| formula | symmetry | system | theory | remark | result | expt. |
|---|---|---|---|---|---|---|
| ordered SrZn0.5Cd0.5OTe | No. 8 | - | TPSSh | - | calculated bandgap energy 2.16 eV | - |
| Sr3Ca3SnS8 | No. 166 | -3% uniaxial strain along [11-20] | r2SCAN | - | static dielectric constant κ 10.1 | - |
| NaO2Cl | C2/c | - | HSE06 | - | heat of formation -0.61 eV per atom | formation enthalpy = -307.02 kJ/mol (298 K) |
| AgHg2InSe2S2 | No. 8 | - | r2SCAN | without LO-TO splitting | highest Γ-point phonon frequency 286 cm^-1 | - |
| W2Ru5Cu | Amm2 | - | PET-OMAD-S (machine-learned potential) | - | heat of formation 0.00 eV per atom | - |
| A-type Y2O3 | No. 164 | +2.25% uniaxial strain along [1-100] | PET-MAD-S 1.6 (machine-learned potential) | - | average volume per atom 13.6 Å³/atom | unstrained Y2O3 (Ia-3): volume = 14.91 Å³/atom (diffraction) |
| La3BiO6 | No. 148 | - | r2SCAN | - | direction-averaged optical dielectric constant 4.496; static refractive index n(0) averaged over directions 2.120; double refraction (n_e − n_o) -0.048 | - |
| SrLaRh2N2 | No. 115 | - | r2SCAN | - | electronic density of states near the Fermi level (within about 0.2 eV) 0.330 states/eV per atom | - |
| CdHg4SeS2Te2 | Cm | - | optB88-vdW | - | E_mix (ref. CdHg4Se3Te2 and CdHg4S3Te2, both Cm) -0.382 meV per atom | - |
| Ga2GeSe | No. 122 | at 4 GPa | HSE06 | - | calculated bandgap energy 1.50 eV | - |
| RhAuSn2 | P-3m1 | - | r2SCAN | - | average volume per atom 20.6 Å³/atom | - |
| CaEu5Zn4Ga2 | No. 139 | - | PBEsol | - | heat of formation -0.35 eV per atom | - |
| ordered Hf0.5Ti0.5Ta2 | No. 216 | on the lattice of HfZrTa4 | PBEsol+DMFT | - | largest paramagnetic-state d-shell local moment at long times 0.549 Bohr magnetons; largest instantaneous d-electron local moment 1.647 Bohr magnetons; quasiparticle mass renormalization 1.128 | - |
| Cd2SnO4 | No. 55 | +0.75% uniaxial strain along [001] | r2SCAN | - | lowest zone-centre optic mode frequency (negative when imaginary) 77.47 cm^-1; mean κ_lat (T = 300 K) 6.679 W m-1 K-1; isotopically pure lattice thermal conductivity κ_pure at 300 K, averaged over x, y and z 6.748 W m-1 K-1 | - |
| ZrSnO4 | No. 65 | at 4 GPa | GW (G₀W₀@PBE) | - | calculated minimum direct energy gap 3.960 eV | - |
| SnC5Si2 | No. 38 | - | MACE-MPA-0 (machine-learned potential) | - | lowest zone-centre optic mode frequency (negative when imaginary) 80.29 cm^-1 | - |
| Hf3Cu2Zn | P4/mmm | - | LDA | - | electronic density of states near the Fermi level (within about 0.2 eV) 1.268 states/eV per atom; maximum spin magnetic moment on a single atom 0.000 Bohr magnetons | - |
| TiIr | Cmmm | - | MACE-MPA-0 (machine-learned potential) | - | heat of formation -0.86 eV per atom | - |
| CaMgTe2 | No. 166 | - | LDA | - | Debye temperature from elastic constants 266.3 K | - |
| Mg3Sc4Ir | P4/mmm | - | PBEsol+SOC | doubtful | net spin moment 0.01 μB per atom | - |
| ScZrCoZn | No. 99 | - | r2SCAN | doubtful: two programs disagree under PBEsol | maximum spin magnetic moment on a single atom 1.481 Bohr magnetons | - |
| Tl2SeI4 | No. 139 | - | LDA | - | calculated bandgap energy 0.71 eV | - |
| Ti2NbAlC2 | No. 156 | - | rMS-RPBEl | doubtful: it includes the strain energy of another functional's geometry | heat of formation -0.78 eV per atom | - |
| Li2YBiTe4 | No. 10 | - | HSE06 | without LO-TO splitting | highest Γ-point phonon frequency 209 cm^-1 | - |